yttrium monosilicide (Cmcm, no. 63) | HISS+SOC | volume per atom: 21.6 Å3/atom
melilite-type Be$_2$Nd$_2$O$_7$Si | MACE-MPA-0+D3(BJ) (machine-learned potential) | volume per atom: 11.3 Å3/atom; vs measured: volume 11.31 Å³/atom (diffraction)
Ba$_6$S$_5$ (C2/m, no. 12) | r2SCAN meta-GGA | volume per atom: 36.3 Å3/atom
ordered In$_{0.75}$Ga$_{0.25}$P$_{0.5}$Sb$_{0.5}$ (R3m, no. 160) | PET-MAD-S 1.6 (machine-learned potential) | volume per atom: 28.6 Å3/atom
ordered Mg$_{0.5}$Zn$_{0.5}$Sc (P4mm, no. 99) | PET-OMAD-S (machine-learned potential) | volume per atom: 20.5 Å3/atom
O$_4$PbSr$_3$ (Pm$\bar{3}$m, no. 221) | GGA-PBEsol | volume per atom: 16.9 Å3/atom
B$_6$CNa (Amm2, no. 38) | r2SCAN meta-GGA | volume per atom: 8.0 Å3/atom
H$_6$Li$_2$OS$_3$ (Cm, no. 8) | r2SCAN+D3(BJ) | volume per atom: 13.2 Å3/atom